DFT results

K2CdTe2 (Ibam) was studied in r²SCAN+rVV10, where its V/N equals 37.5 Å3/atom. BaRu2Sb2 (I4/mmm) was studied in r²SCAN+rVV10, where its V/N equals 24.1 Å3/atom. TaW3 (Fm-3m) was studied in r²SCAN+rVV10, where its V/N equals 16.2 Å3/atom. Within hybrid DFT (HSE06), ZnO (F-43m) is found to have a V/N of 11.9 Å3/atom. In experiments on ZnO (P63mc), the volume is 11.90 Å³/atom (298 K, diffraction). Within hybrid DFT (HSE06), ScTaN2 (P63/mmc) is found to have a V/N of 10.6 Å3/atom. Ba6Ga2O8(O2) (I4/m) was studied in DFT (r2SCAN), where its V/N equals 17.9 Å3/atom. Nb12Ga3Sb (Pmmm) was studied in DFT (r2SCAN), where its V/N equals 17.5 Å3/atom. Within hybrid DFT (HSE06), tetragonal spinel Mn2TiO4 is found to have a V/N of 11.6 Å3/atom. Measurements on Mn2TiO4 (P4322) find a volume of 11.64 Å³/atom (diffraction). Ba2ZnSe3 (Pnma) was studied in DFT (r2SCAN), where its V/N equals 30.1 Å3/atom. IrGe (Pnma) was studied in DFT (r2SCAN), where its V/N equals 15.6 Å3/atom. Measurements on it find a volume of 15.37 Å³/atom (diffraction). Within DFT (PBEsol), Mo16FeNi31 (Fmm2) is found to have a V/N of 11.9 Å3/atom. TiCu2P (I41/amd) was studied in DFT (r2SCAN), where its V/N equals 12.7 Å3/atom. Within DFT (r2SCAN), Sc11Os4 (Fm-3m) is found to have a V/N of 19.8 Å3/atom. When it is measured, the volume is 19.80 Å³/atom (diffraction). Within DFT (r2SCAN), La3Rh7As4 (C2/m) is found to have a V/N of 18.1 Å3/atom. Sr2CuAl7 (P-4m2) was studied in revTPSS, where its V/N equals 20.9 Å3/atom. Within r²SCANh, AgCu15Si8Se16S8 (P1) is found to have a V/N of 19.7 Å3/atom. GdNi5 (P6/mmm) was studied in DFT (r2SCAN), where its V/N equals 13.3 Å3/atom. Experimentally, it has a volume of 13.79 Å³/atom (diffraction). BaCuScTe3 (Cmcm) was studied in r²SCAN+rVV10, where its V/N equals 29.0 Å3/atom. Within r²SCAN+U, Ca10AlTi8TaSi10O50 (P-1) is found to have a V/N of 11.5 Å3/atom. Within r²SCAN+rVV10, Nd2AgSe (R-3m) is found to have a V/N of 27.6 Å3/atom. Mg3TeSe2 (Cc) was studied in DFT (r2SCAN), where its V/N equals 28.6 Å3/atom. Hf3SnC (Cmcm) was studied in DFT (r2SCAN), where its V/N equals 18.2 Å3/atom. CdAlSbTe (Pmn2_1) was studied in r²SCAN+rVV10, where its V/N equals 31.6 Å3/atom. Within r²SCAN+rVV10, Ca3Au2Bi2 (Immm) is found to have a V/N of 28.1 Å3/atom. W4Cr5 (I4/mmm) was studied in DFT (r2SCAN), where its V/N equals 14.1 Å3/atom. LaPtGaH2 (P6_3/mmc) was studied in DFT (r2SCAN), where its V/N equals 14.6 Å3/atom. ZrPt4Ga6 (P-6m2) was studied in DFT (r2SCAN), where its V/N equals 16.4 Å3/atom. Within DFT (r2SCAN), Pr15TmI16O80 (C2) is found to have a V/N of 14.8 Å3/atom. ZrMoAl (Cmcm) was studied in DFT (r2SCAN), where its V/N equals 17.9 Å3/atom. Sc2N (P-3m1) was studied in DFT (r2SCAN), where its V/N equals 16.1 Å3/atom. SmMn6Sn6 (P6/mmm) was studied in DFT (r2SCAN), where its V/N equals 20.1 Å3/atom. Within DFT (r2SCAN), lutetium aluminum garnet (Lu3Al5O12) is found to have a V/N of 10.5 Å3/atom.